First-principles data

monoclinic Tl3In2Cl2Br3 (Cm), biaxially strained by +2.4% in the (001) plane
functional: GGA-PBEsol
lowest optical phonon frequency at Γ (imaginary shown as negative): 25.96 cm^-1

tetragonal MgLaSn (I4/mmm)
functional: SevenNet-l3i5 (machine-learned potential)
lowest optical phonon frequency at Γ (imaginary shown as negative): 44.75 cm^-1

BaCo2F6 (P-31m)
functional: AM05+U
total magnetic moment per atom: 0.67 μ_B/atom

K2Ag2ZrS4 (C222)
functional: GGA-PBEsol
cell volume per atom: 25.4 Å³/atom

cubic InPd2Cu (Fm-3m)
functional: r²SCAN
calculated E_g: 0.00 eV

LiYAuAl (F-43m)
functional: GGA-PBEsol
Poisson's ratio from the Hill-averaged bulk and shear moduli: 0.280
polycrystalline longitudinal sound velocity: 4.501 km s⁻¹
isotropic aggregate V_S: 2.486 km s⁻¹
θ_D from elastic constants: 314.4 K

ScTiAg2 (Pmma), on the lattice of ScTiPt2
functional: r²SCAN
DOS within ~0.2 eV of E_F: 0.808 states/eV per atom

tetragonal YCu4Zn2 (I4/mmm), biaxially strained by +0.75% in the (001) plane
functional: HSE
DOS within ~0.2 eV of E_F: 0.398 states/eV per atom
ΔE vs. the undeformed cell: 1.173 meV per atom
⟨σ_∥⟩ (tension positive): 1.491 GPa

trigonal GaSnIO6 (P312)
functional: r²SCAN
remark: without LO-TO splitting
highest-frequency Γ mode without LO–TO splitting: 654 cm^-1

B2 FeSi, biaxially strained by +1% in the (110) plane
functional: TPSS
remark: doubtful
Fermi-surface average of v_F: 1.536 10⁵ m/s

monoclinic ordered Ta0.5Nb0.5Mo5 (C2/m)
functional: PET-MAD-S 1.6 (machine-learned potential)
formation energy from the elements: -0.06 eV per atom

MgZnGe2P4 (I-4)
functional: optPBE-vdW
formation energy from the elements: -0.29 eV per atom

orthorhombic InAl2SbAs2 (Immm)
functional: GGA-PBEsol
cell volume per atom: 21.5 Å³/atom

monoclinic CsKCdO2 (C2/m)
functional: MACE-MPA-0 (machine-learned potential)
bulk modulus B: 24 GPa

monoclinic MgHg5S5Se (Cm)
functional: GGA-PBEsol
θ_D from elastic constants: 170.7 K

As4S3O (P1), -1.5% biaxial strain in the (001) plane
functional: HSE06+D3(BJ)
calculated direct band gap: 1.447 eV
ΔE vs. the undeformed cell: 2.815 meV per atom
⟨σ_∥⟩ (tension positive): -1.476 GPa

tetragonal ScPt8 (I4/mmm)
functional: SevenNet-0 (machine-learned potential)
cell volume per atom: 15.9 Å³/atom

rhombohedral Pb3SnTe4 (R-3m)
functional: MACE-MPA-0 (machine-learned potential)
lowest optical phonon frequency at Γ (imaginary shown as negative): 31.22 cm^-1

ε-InSe (P-6m2), biaxially strained by -1.2% in the (0001) plane
functional: r2SCAN+D3(BJ)
unit cell dimension a: 3.975 Å
c lattice constant: 17.02 Å
ρ: 5.526 g/cm³
⟨d_NN⟩: 2.633 Å
minimum first-shell coordination distance d_min of In: 2.633 Å
longest In–X distance (X = first-shell neighbor): 2.784 Å
measured: unstrained InSe (P-6m2): a = 4.005, c = 16.64 Å (X-ray diffraction); unstrained InSe (phase not stated): density = 5.55 g/cm³

CdZn5S4Te2 (Cm)
functional: HSE
calculated E_g: 1.75 eV

tetragonal BaMgZnGa2 (I-4m2), under uniaxial strain of +2% in the [110] direction, other dimensions fixed
functional: r2SCAN+D3(BJ)
calculated E_g: 0.00 eV

tetragonal Ta2Ru6Al3Zn (I4mm)
functional: r²SCAN
remark: doubtful
TaRu3Al2–TaRu3Zn2 mixing energy (P4/mmm endmembers as reference): 7.007 meV per atom

orthorhombic perovskite YScO3
functional: r2SCAN+D3(BJ)
formation energy from the elements: -3.92 eV per atom

tetragonal Pt4Pd6LiCu (I4/mmm)
functional: GGA-PBEsol
formation energy from the elements: -0.10 eV per atom